DFT results

| Crystal | Symmetry | System | Theory | Remark | Result | measured |
|---|---|---|---|---|---|---|
| LiCa2AgBr6 | R3 | +1.5% uniaxial strain along [1-100] | HSE | without LO-TO splitting | highest Γ-point phonon frequency 218 1/cm | - |
| Al4NP2As | No. 25 | uniaxially strained by +1% along [001] | GGA-PBEsol | - | frequency of the lowest Γ-point optical mode (negative values denote imaginary frequencies) 88.13 1/cm | - |
| CsAgPo | No. 129 | ε_biax = +3% in the (001) plane | r²SCAN | without LO-TO splitting | highest Γ-point phonon frequency 79 1/cm | - |
| Ti3Ru | Immm | - | HSE | - | mean atomic volume 15.6 Å³/atom | - |
| NbSbP2O10 | No. 99 | - | SevenNet-0 (machine-learned potential) | - | mean atomic volume 12.2 Å³/atom | - |
| WVC2 | No. 174 | - | HSE03 | - | calculated band gap 0.00 eV | - |
| Na2Li | No. 63 | - | GGA-PBEsol | - | density of electronic states g(E) within roughly 0.4 eV on either side of the Fermi level 0.468 states/eV per atom; shear modulus (VRH average) 2.49 GPa; E_Hill 6.86 GPa; highest Γ-point phonon frequency of the simulation cell 189.7 1/cm; ΔE_mix vs. P63/mmc Na and P63/mmc Li 39.70 meV/atom; isotropic Poisson ratio (VRH) 0.376 | - |
| B2 CoHf | Pm-3m | - | WC | - | density of electronic states g(E) within roughly 0.4 eV on either side of the Fermi level 0.920 states/eV per atom; spin polarization near EF -1.74 %; maximum local spin moment 0.915 μ_B | - |
| Al6N2P3As | No. 156 | - | r²SCAN | - | formation energy -0.68 eV/atom | - |
| AgLi2LaP2 | No. 164 | uniaxially strained by -3% along [0001] | PBEsol+D3(BJ) | - | energy relative to the unstrained structure 6.805 meV/atom; uniaxial stress (tension positive) -4.361 GPa | - |
| HfO2 | No. 137 | - | r²SCAN | - | calculated Eg^dir 5.376 eV | HfO2 (monoclinic, P21/c): smallest direct gap 5.61 eV (powder, 300 K, diffuse reflectance) |
| In2Ga3AlSb6 | No. 156 | - | PET-MAD-S 1.6 (machine-learned potential) | without LO-TO splitting | highest Γ-point phonon frequency 316 1/cm | - |
| ordered Ba0.8Ca0.2Te | No. 139 | - | rev-vdW-DF2 | - | calculated band gap 1.36 eV | - |
| Y3Ru2Au | No. 123 | uniaxially strained by -1.5% along [100] | HSE | - | mean atomic volume 20.5 Å³/atom | - |
| hcp Ti | - | ε_biax = +2.4% in the (10-10) plane | GGA-PBEsol | - | frequency of the lowest Γ-point optical mode (negative values denote imaginary frequencies) 121.4 1/cm | - |
| Ti2Pd2Zn2InAl | No. 115 | - | PET-OMat-S (machine-learned potential) | - | shear modulus (VRH average) 33.79 GPa; E_Hill 92.59 GPa; elastic stiffness constant C11 193.8 GPa; elastic stiffness constant C12 50.71 GPa; elastic stiffness constant C13 111.4 GPa; elastic stiffness constant C33 134.6 GPa | - |
| Ti3Ta | No. 63 | at the lattice parameters of Ti3V | HSE | - | calculated band gap 0.00 eV | unstrained Ti3Ta (phase not stated): band gap 0 eV (a metal, no gap) |
| BaAgAl | No. 129 | - | GGA-PBEsol | - | density of electronic states g(E) within roughly 0.2 eV on either side of the Fermi level 0.918 states/eV per atom; ħω_p (directional average) 3.594 eV; in-plane Drude plasma frequency 4.156 eV; unscreened plasma frequency along c 2.050 eV; ρ × λ (directional average) 15.24 10⁻¹⁶ Ω m²; bulk resistivity × MFP, basal plane 11.67 10⁻¹⁶ Ω m² | - |
| MnLi5 | No. 65 | - | GGA-PBEsol | not the ground state | frequency of the lowest Γ-point optical mode (negative values denote imaginary frequencies) 157.1 1/cm | - |
| rhombohedral perovskite LaCuO3 | - | uniaxially strained by -1.2% along [0001] | WC | - | density of electronic states g(E) within roughly 0.2 eV on either side of the Fermi level 0.277 states/eV per atom | - |
| CrB4 | Pnnm | - | GGA-PBEsol | - | density of electronic states g(E) within roughly 0.4 eV on either side of the Fermi level 0.117 states/eV per atom; shear modulus (VRH average) 273.6 GPa; E_Hill 622.0 GPa; highest Γ-point phonon frequency of the simulation cell 954.8 1/cm; isotropic Poisson ratio (VRH) 0.137; speed of sound (longitudinal, polycrystalline) 12.18 km/s | - |
| Y2Mn4Sn3Si | Amm2 | - | r²SCAN | not the ground state | magnetic moment per atom 1.53 μ_B/atom | - |
| Ti4PtLi | No. 123 | - | r²SCAN | - | calculated band gap 0.00 eV | - |
| NaAsTe2 | No. 166 | - | GGA-PBEsol | - | effective mass of electrons 0.11 m₀ | - |
| Ca2Pd2Li | No. 71 | - | MACE-MPA-0 (machine-learned potential) | - | bulk elastic modulus 48 GPa | - |
| Ag4CaBi2 | R-3m | - | r²SCAN | - | calculated band gap 0.00 eV | - |
| ordered Mg0.5Hg0.5S | No. 156 | uniaxially strained by +1.5% along [1-100] | r²SCAN | - | energy relative to the unstrained structure 0.838 meV/atom; uniaxial stress (tension positive) 0.744 GPa | - |
| Na2Te | No. 129 | - | HSE | - | calculated Eg^dir 2.407 eV | - |
| SrAu2Al3 | No. 191 | - | DFT-LDA | - | formation energy -0.59 eV/atom | - |
| AgGeSb | No. 186 | - | DFT-LDA | - | calculated band gap 0.00 eV | - |
| SnS2 | Fd-3m | - | mBEEF | - | formation energy -0.43 eV/atom | SnS2 (P-3m1): formation enthalpy -167 kJ/mol (298 K) |
| V3WAl2C2 | No. 156 | - | r2SCAN+SOC | - | formation energy -0.48 eV/atom | - |